First-principles data

[PBE] LiMnS2 (R-3m), (10-10)-plane biaxial strain: -2.25% (remark: not the ground state): atomic volume = 15.9 Å3/atom
[r2SCAN] CoAg2Cu2 (R3m), (0001)-plane biaxial strain: +1.5%: atomic volume = 14.2 Å3/atom
[SevenNet-l3i5 (machine-learned potential)] YAlGe (Cmcm): atomic volume = 20.6 Å3/atom; vs experiment: volume = 20.31 Å³/atom (diffraction)
[PET-OMAD-S+D3(BJ) (machine-learned potential)] Cd3Se2Te (Cmc21): atomic volume = 29.0 Å3/atom
[PBE] Al2PAs (R3m), +1.2% biaxial strain in the (0001) plane: atomic volume = 22.7 Å3/atom
[PBE] In2GaNAs2 (P3m1): atomic volume = 22.8 Å3/atom
[r2SCAN+D3(BJ)] TaPt2Te6 (C2/m): atomic volume = 26.8 Å3/atom
[LDA] Ru6GeSi (R-3m): atomic volume = 13.3 Å3/atom